When Ag1 La1 Sb2 (space group P4/nmm) is calculated with AM05, the density of states within about 0.2 eV of the Fermi level is 0.241 states/eV per atom.
We ran PET-MAD-S 1.6 (machine-learned potential) on Al1 Ge1 O3 (space group P-31m) (pressure: 10 GPa) and found that its volume is 10.9 Å³/atom.
When Cd3 Hg1 S1 Se3 (space group Pm) is calculated with WC (remark: doubtful: it includes the strain energy of another functional's geometry), the energy of mixing from Cd4SSe3 and Hg4SSe3 in the Pm structure is 6.106 meV/atom.
In the lab, Ru (P63/mmc) shows a volume of 13.55 Å³/atom (diffraction). We ran OFR2 on hexagonal close-packed Ru and found that its volume is 13.4 Å³/atom.
When Ag1 Cs3 O2 (space group Ibam) is calculated with r²SCAN (remark: doubtful), the hole mass (harmonic mean over directions) is 2.834 m_e.
When spinel CuGa2O4 (space group Fd-3m) is calculated with GGA-PBEsol (remark: without LO-TO splitting), the top optical phonon is 651 cm-1.
When Ta3W6NbNi2 (space group Immm) is calculated with PET-OMat-S (machine-learned potential) (remark: without LO-TO splitting), the top optical phonon is 247 cm-1.
We ran GGA-PBEsol on LiFeF6 (space group R-3) and found that its calculated band gap is 1.51 eV.
When Cd2 Si2 Sr1 (space group I4/mmm) is calculated with LDA, the density of states within about 0.2 eV of the Fermi level is 0.255 states/eV per atom.
We ran HSE06 on PbZnSnTe3 (space group Imm2) (on the lattice of PbCdSnTe3) and found that its density of states within about 0.2 eV of the Fermi level is 0.076 states/eV per atom.
We ran PET-OMat-S+D3(BJ) (machine-learned potential) on F6 Ga1 In1 K1 Na1 (space group F-43m) and found that its volume is 14.8 Å³/atom.
When Cs1 F1 H1 (space group C2/m) (-0.75% uniaxial deformation along [100]) is calculated with CAM-B3LYP, the calculated smallest direct gap is 10.41 eV.
In the lab, Bi1 O4 P1 (monoclinic, P21/c) shows a formation enthalpy of -1173 kJ/mol, or -2.026 eV/atom. We ran RPA@r2SCAN on Bi1 O4 P1 (space group Cmcm) and found that its energy of formation is -2.07 eV/atom.
We ran r2SCAN+D3(BJ) on MgCdZnS3 (space group Imm2) (remark: doubtful: it includes the strain energy of another functional's geometry) and found that its energy of formation is -1.16 eV/atom.
When InGa2AlSb4 (space group R3m) is calculated with r²SCAN, the volume is 30.6 Å³/atom.
We ran HSE06 on As1 Cd1 Pd5 (space group P4/mmm) and found that its lowest optical phonon at the zone centre (negative if imaginary) is 81.90 cm⁻¹.
We ran GGA-PBEsol on MgPtCuSn (space group F-43m) and found that its calculated band gap is 0.00 eV.
When Lu1 Ru2 Si2 Y1 (space group P4mm) is calculated with PET-OMat-S (machine-learned potential), the bulk modulus is 101 GPa.
When Ga1 Mg1 Ru1 (space group I4mm) is calculated with HISS, the elastic Debye temperature is 414.9 K.
When Ag1 Cs2 Sb1 (space group Cmcm) is calculated with GAM, the hole mass (harmonic mean over directions) is 1.586 m_e, the shear modulus (Hill average) is 4.18 GPa, the Young's modulus (Hill average) is 11.14 GPa, the highest zone-centre vibration of the computed cell is 150.2 cm⁻¹, the Poisson's ratio (Hill average) is 0.332 and the longitudinal speed of sound in a polycrystal is 1.963 km/s.
We ran optPBE-vdW on Be1 Hg2 Te3 (space group Cmc21) and found that its energy of formation is -0.16 eV/atom.
We ran optB88-vdW on Cd1 Pd1 Rh1 Zn1 (space group F-43m) and found that its density of states within about 0.2 eV of the Fermi level is 0.231 states/eV per atom and its mean Fermi velocity is 7.800 10⁵ m/s.
We ran r²SCAN on La4Cu4O4SSe3 (space group P4mm) and found that its calculated band gap is 1.87 eV.
When Ag2P2O7 (space group C2/m) (+3.38% shear strain between [001] and [010]) is calculated with r2SCAN+D4, the energy relative to the unstrained cell is 1.989 meV/atom and the shear stress is 1.478 GPa.